Calculated properties

formula & space group & case & functional & remark & result & observed \\
\hline
CdGe2O5 & P-1 & - & hybrid DFT (HSE06) & - & calculated E$_g$ (direct) 3.77 eV; calculated energy gap including spin-orbit interaction 3.61 eV & - \\
CsHf$_2$P$_3$O$_{12}$ & R$\bar{3}$c & - & DFT (r2SCAN) & - & hole polaron level above the VBM 2.38 eV; stabilisation energy of the self-trapped hole relative to the delocalised hole 0.89 eV & - \\
AlSiTe & R-3m & - & DFT (r2SCAN) & - & cell volume per atom 28 Å³/atom & - \\
FeRe$_2$Ge & I$\bar{4}$m2 & (112) surface & RPBE & - & adsorption energy of atomic nitrogen at the GGA-RPBE level -0.87 eV & - \\
bismuth oxysulfide & Pnnm & interstitial hydrogen & a hydrogen-like model (on r²SCAN's band mass) & a hydrogen-like estimate & donor ionization energy 0.00 eV; depth of the deepest CTL from the closest band edge 0.00 eV & - \\
Ga$_2$MgLi & F$\bar{4}$3m & - & r²SCAN+rVV10 & - & cell volume per atom 17 Å³/atom & - \\
3R-molybdenum disulphide & - & (0001) surface & HSE06, as a correction to r²SCAN+rVV10 & - & ionisation energy calculated with HSE06 5.42 eV; electron affinity χ calculated with HSE06 4.18 eV & MoS2 (2H monolayer, P63/mmc): ionisation energy = 6.02 eV (monolayer, UPS); MoS2 (P63/mmc): electron affinity = 4 eV \\
inverse spinel zinc orthostannate & Imma & interstitial magnesium & DFT (r2SCAN) & - & net spin moment change of the simulation cell after inserting one magnesium atom 0.00 μ_B & - \\